{"formula": "Mg3P2 (magnesium phosphide)", "sg": "P-3m1", "case": "biaxial ε∥ = +0.5%, (0001) plane", "xc": "PBE0@PBE", "calculated direct gap Eg,dir [eV]": 3.137, "experiment": "unstrained Mg3P2 (Ia-3): band gap 1.6 eV (approximate value)"}
{"formula": "Na2KAlF6 (sodium potassium aluminum fluoride)", "sg": "Fm-3m", "xc": "PBE+U", "calculated direct gap Eg,dir [eV]": 5.345}
{"formula": "delafossite CuRhO2", "sg": "R-3m", "xc": "HSE06", "calculated direct gap Eg,dir [eV]": 2.997}
{"formula": "Pb3Hg3Se2Te4", "sg": "P3m1", "xc": "HSE06", "calculated direct gap Eg,dir [eV]": 0.880}
{"formula": "In2GaScP4", "sg": "P3m1", "xc": "LDA", "calculated direct gap Eg,dir [eV]": 0.816}
{"formula": "ordered GeSe0.5S0.5", "sg": "Pmc21", "case": "ε_biax = +2.4% in the (001) plane, all other strains zero", "xc": "HSE06@PBE", "calculated direct gap Eg,dir [eV]": 1.877, "experiment": "unstrained GeSe0.5S0.5 (alloy, Pnma): smallest direct gap 1.38 eV (polarised absorption and photoreflectance)"}
{"formula": "KCl (potassium chloride)", "xc": "GW (G0W0@LDA)", "calculated direct gap Eg,dir [eV]": 8.081, "experiment": "band gap 8.5 eV"}
{"formula": "rocksalt SrO", "xc": "r2SCAN+D3(BJ)", "calculated direct gap Eg,dir [eV]": 3.833, "experiment": "smallest direct gap 5.79 eV (at X, at an unstated temperature, by optical measurements, on a single crystal)"}
{"formula": "AlNbO4 (aluminum niobium oxide)", "sg": "P-4m2", "xc": "HSEsol", "calculated direct gap Eg,dir [eV]": 3.433}
{"formula": "ordered In0.25Ga0.375Al0.375N", "sg": "Pm", "case": "ε_biax = +1% in the (100) plane, all other strains zero", "xc": "PBEsol", "calculated direct gap Eg,dir [eV]": 1.370}
{"formula": "MgLa2S4 (magnesium lanthanum sulfide)", "sg": "Fd-3m", "case": "external pressure of 1.5 GPa", "xc": "LDA", "calculated direct gap Eg,dir [eV]": 1.269}
{"formula": "Mg3Cd4SeTe6", "sg": "Cm", "case": "biaxial ε∥ = -2%, (001) plane", "xc": "HSE06@PBE", "calculated direct gap Eg,dir [eV]": 2.003}